Computed values

compound; symmetry; measured; method; result
cubic Sr; Fm-3m, No. 225; Debye temperature = 147 K (low temperature); HSE06+D3; Θ_D 131 K
pyrite FeS2; Pa-3, No. 205; -; revTPSS; magnetic moment 0.0 μB per atom
Cs2CrO4; Pnma; formation enthalpy = -341.57 kcal/mol (298 K); HSE06 hybrid DFT; formation enthalpy -1.9 eV/atom
Li4GeS4; Pnma; volume = 18.59 Å³/atom (diffraction); DFT (PBEsol); atomic volume 18 Å3/atom
C-type Lu2O3; -; band gap = 5.5 eV; HSE06+D3; theoretical VBM–CBM gap 5.4 eV
zircon-type YAsO4; -; -; HSE06 hybrid DFT; theoretical min. direct gap 6.28 eV
α-CsCl; Pm-3m; electronic permittivity = 2.6 (table mostly at 300 K); DFT (PBE); ε_inf 2.74
cubic C; Fd-3m, No. 227; electronic permittivity = 5.7 (diamond, square of refractive index); r2SCAN meta-GGA; ε_inf 5.76